DFT results

* cadmium zinc telluride CdZnTe2 in P3m1, -0.8% biaxial strain parallel to (0001): GGA-PBEsol unit-cell edge length a 4.374 angstrom, unit cell dimension c 14.69 angstrom, mass density 5.908 g/cc, average nearest-neighbor distance 2.680 angstrom, shortest Zn nearest-neighbour distance 2.624 angstrom, longest center-to-vertex distance in the Zn coordination polyhedron 2.660 angstrom
* Al2PAs in Pm, +0.8% uniaxial deformation along [010]: GGA-PBE unit-cell edge length a 6.860 angstrom, b 4.004 angstrom, unit cell dimension c 9.717 angstrom, mass density 2.984 g/cc, average nearest-neighbor distance 2.415 angstrom, shortest As nearest-neighbour distance 2.446 angstrom
* zirconium titanium silicide ZrTiSi2 in Pmc21: LDA unit-cell edge length a 3.678 angstrom, b 5.111 angstrom, unit cell dimension c 6.699 angstrom, mass density 5.150 g/cc, average nearest-neighbor distance 2.515 angstrom, shortest Zr nearest-neighbour distance 2.614 angstrom
* Sb2B3N5 in R3m, external pressure of 10 GPa: GGA-PBEsol unit-cell edge length a 2.797 angstrom, unit cell dimension c 39.82 angstrom, mass density 6.389 g/cc, average nearest-neighbor distance 1.711 angstrom, shortest Sb nearest-neighbour distance 2.098 angstrom, longest center-to-vertex distance in the Sb coordination polyhedron 2.239 angstrom
* Ta2AsP in Imm2, +1.5% uniaxial strain along [010]: GGA-PBE unit-cell edge length a 3.360 angstrom, b 3.469 angstrom, unit cell dimension c 11.53 angstrom, mass density 11.56 g/cc, average nearest-neighbor distance 2.561 angstrom, shortest As nearest-neighbour distance 2.616 angstrom
* cesium potassium nickel oxide Cs4K2Ni2O5 in C2/m: PBE+U unit-cell edge length a 7.149 angstrom, b 12.07 angstrom, unit cell dimension c 7.104 angstrom, lattice angle β of the conventional cell 93.40 degrees
* calcite CaCO3, external pressure of 6 GPa: GGA-PBEsol unit-cell edge length a 4.960 angstrom, unit cell dimension c 16.05 angstrom, mass density 2.916 g/cc, average nearest-neighbor distance 1.490 angstrom, shortest Ca nearest-neighbour distance 2.293 angstrom, longest center-to-vertex distance in the Ca coordination polyhedron 2.293 angstrom; vs expt.: CaCO3 (calcite, R-3c) at ambient pressure: a = 4.99, c = 17.062 Å (powder, precipitated at 80 C, no additive, XRD), density = 2.71 g/cm³ (at STP)
* Hg2SSe in P3m1, -2.4% biaxial strain parallel to (0001): GGA-PBEsol unit-cell edge length a 4.152 angstrom, unit cell dimension c 7.123 angstrom, mass density 7.999 g/cc, average nearest-neighbor distance 2.557 angstrom, shortest Hg nearest-neighbour distance 2.523 angstrom, longest center-to-vertex distance in the Hg coordination polyhedron 2.643 angstrom
* HgP2Cr2O8 in Fddd: PBE+U unit-cell edge length a 7.064 angstrom, b 11.72 angstrom, unit cell dimension c 16.20 angstrom
* lead platinum fluoride PbPtF6 in R-3m: GGA-PBE unit-cell edge length a 7.462 angstrom, unit cell dimension c 7.167 angstrom, mass density 7.442 g/cc, average nearest-neighbor distance 2.068 angstrom; vs expt.: a = 7.23, c = 7.07 Å (BaGeF6 type, powder), density = 7.98 g/cm³ (BaGeF6 type, powder)
* magnesium zinc oxide MgZnO2 in P3m1, +1.5% biaxial strain parallel to (0001): GGA-PBE unit-cell edge length a 3.349 angstrom, unit cell dimension c 5.122 angstrom, mass density 4.060 g/cc, average nearest-neighbor distance 2.007 angstrom, shortest O nearest-neighbour distance 2.000 angstrom, longest center-to-vertex distance in the O coordination polyhedron 2.020 angstrom
* Ta3CN2 in Amm2, -0.5% biaxial strain in the (001) plane: GGA-PBE unit-cell edge length a 2.921 angstrom, b 9.186 angstrom, unit cell dimension c 5.241 angstrom, mass density 13.77 g/cc, average nearest-neighbor distance 2.100 angstrom, shortest Ta nearest-neighbour distance 2.047 angstrom
* Ho-Fe-Ga compound Ho3Fe2Ga9 in C2/m: GGA-PBE unit-cell edge length a 12.99 angstrom, b 9.419 angstrom, unit cell dimension c 4.228 angstrom, lattice angle β of the conventional cell 108.8 degrees
* Ti3Co3Ge2Si in P-6, -1% biaxial strain parallel to (0001): GGA-PBEsol unit-cell edge length a 5.973 angstrom, unit cell dimension c 3.763 angstrom, mass density 7.053 g/cc, average nearest-neighbor distance 2.387 angstrom, shortest Ti nearest-neighbour distance 2.558 angstrom, longest center-to-vertex distance in the Ti coordination polyhedron 2.666 angstrom
* K2NaAlF6 in Fm-3m, +2% biaxial strain in the (111) plane: GGA-PBEsol unit-cell edge length a 8.193 angstrom, mass density 2.927 g/cc, average nearest-neighbor distance 2.073 angstrom, shortest Na nearest-neighbour distance 2.272 angstrom, longest center-to-vertex distance in the Na coordination polyhedron 2.272 angstrom, strain perpendicular to the (111) plane -1.369 %; vs expt.: unstrained K2NaAlF6 (cubic elpasolite, Fm-3m): a = 8.122 Å; unstrained K2NaAlF6 (elpasolite, Fm-3m): density = 2.99 g/cm³ (measured specific gravity)
* Co-Pt-Al compound CoPtAl2 in P2/m: GGA-PBEsol unit-cell edge length a 6.283 angstrom, b 3.248 angstrom, unit cell dimension c 7.942 angstrom, mass density 9.973 g/cc, average nearest-neighbor distance 2.509 angstrom, lattice angle β of the conventional cell 108.3 degrees
* AuSbS2 in P4mm, -1.2% uniaxial deformation along [110]: PBE+D3(BJ) unit-cell edge length a 4.871 angstrom, unit cell dimension c 3.615 angstrom, mass density 7.412 g/cc, average nearest-neighbor distance 2.506 angstrom, shortest Sb nearest-neighbour distance 2.691 angstrom, longest center-to-vertex distance in the Sb coordination polyhedron 2.691 angstrom
* hafnium cobalt nickel silicide Hf3Co4Ni2Si6 in F222: GGA-PBEsol unit-cell edge length a 5.219 angstrom, b 9.590 angstrom, unit cell dimension c 15.63 angstrom, mass density 8.974 g/cc, average nearest-neighbor distance 2.345 angstrom
* Pt-Cu-Al compound PtCu3Al8 in C222, +0.75% biaxial strain parallel to (001): GGA-PBEsol unit-cell edge length a 4.944 angstrom, b 8.546 angstrom, unit cell dimension c 8.529 angstrom, mass density 5.543 g/cc, average nearest-neighbor distance 2.541 angstrom, shortest Pt nearest-neighbour distance 2.472 angstrom
* rhombohedral perovskite LaCrO3: GGA-PBE unit-cell edge length a 5.558 angstrom, unit cell dimension c 13.31 angstrom, mass density 6.686 g/cc, average nearest-neighbor distance 2.071 angstrom; vs expt.: a = 5.53, c = 13.354 Å (diffraction); LaCrO3 (perovskite, Pnma): density = 6.74 g/cm³
* sodium scandium manganese arsenide NaScMn4As4 in C2/m, +2% biaxial strain parallel to (010): GGA-PBEsol unit-cell edge length a 11.58 angstrom, b 3.754 angstrom, unit cell dimension c 7.703 angstrom, mass density 6.177 g/cc, average nearest-neighbor distance 2.474 angstrom, shortest As nearest-neighbour distance 2.343 angstrom
* thortveitite-type Cd2As2O7: GGA-PBEsol unit-cell edge length a 6.983 angstrom, b 9.098 angstrom, unit cell dimension c 4.906 angstrom, mass density 5.293 g/cc, average nearest-neighbor distance 1.800 angstrom, lattice angle β of the conventional cell 101.6 degrees; vs expt.: a = 6.945, b = 9.037, c = 4.853 Å (X-ray diffraction, on the paper's own axes)
* Sc4InAlN6 in C2/m, -1% uniaxial strain along [001]: GGA-PBE unit-cell edge length a 16.30 angstrom, b 3.193 angstrom, unit cell dimension c 5.465 angstrom, mass density 5.012 g/cc, average nearest-neighbor distance 2.185 angstrom, shortest Sc nearest-neighbour distance 2.170 angstrom
* strontium hafnium titanium oxide Sr2HfTiO6 in P4/mmm, external pressure of 3 GPa: GGA-PBEsol unit-cell edge length a 5.613 angstrom, unit cell dimension c 4.001 angstrom, mass density 6.553 g/cc, average nearest-neighbor distance 2.125 angstrom, shortest O nearest-neighbour distance 1.928 angstrom, longest center-to-vertex distance in the O coordination polyhedron 2.041 angstrom
* yttrium scandium indium nitride Y2ScInN4 in I4/mmm, -2% biaxial strain parallel to (110): GGA-PBE unit-cell edge length a 4.749 angstrom, unit cell dimension c 9.397 angstrom, mass density 6.172 g/cc, average nearest-neighbor distance 2.300 angstrom, shortest In nearest-neighbour distance 2.374 angstrom, longest center-to-vertex distance in the In coordination polyhedron 2.488 angstrom
* Mo2SSe2Te in Cm, +1.2% uniaxial strain along [001]: r²SCAN+D3(BJ) unit-cell edge length a 26.90 angstrom, b 3.313 angstrom, unit cell dimension c 5.818 angstrom, mass density 6.686 g/cc, average nearest-neighbor distance 2.522 angstrom, shortest Te nearest-neighbour distance 2.693 angstrom
* Ni2Zn2SbAs in P4mm: GGA-PBEsol unit-cell edge length a 3.569 angstrom, unit cell dimension c 6.869 angstrom, mass density 8.440 g/cc, average nearest-neighbor distance 2.535 angstrom, shortest As nearest-neighbour distance 2.564 angstrom, longest center-to-vertex distance in the As coordination polyhedron 2.601 angstrom
* Dy-Mn-Ru compound Dy2MnRu in P3c1: GGA-PBE unit-cell edge length a 7.530 angstrom, unit cell dimension c 10.80 angstrom
* SrCaNCl in R3m, +3.6% biaxial strain parallel to (0001): GGA-PBE unit-cell edge length a 3.920 angstrom, unit cell dimension c 20.27 angstrom, mass density 3.272 g/cc, average nearest-neighbor distance 2.696 angstrom, shortest N nearest-neighbour distance 2.554 angstrom, longest center-to-vertex distance in the N coordination polyhedron 2.634 angstrom
* W2Mo2S3Se5 in Cm, +1% biaxial strain parallel to (100): r²SCAN+D3(BJ) unit-cell edge length a 26.10 angstrom, b 3.283 angstrom, unit cell dimension c 5.686 angstrom, mass density 7.337 g/cc, average nearest-neighbor distance 2.462 angstrom, shortest S nearest-neighbour distance 2.409 angstrom
* InSbSTe2 in R3m: PBE+D3(BJ) unit-cell edge length a 4.186 angstrom, unit cell dimension c 27.94 angstrom, mass density 6.156 g/cc, average nearest-neighbor distance 2.856 angstrom
* GeCrTe3, 2D sheet: GGA-PBEsol unit-cell edge length a 6.788 angstrom, average nearest-neighbor distance 2.584 angstrom, out-of-plane distance between the outermost atoms 3.401 angstrom, shortest Cr nearest-neighbour distance 2.728 angstrom, longest center-to-vertex distance in the Cr coordination polyhedron 2.728 angstrom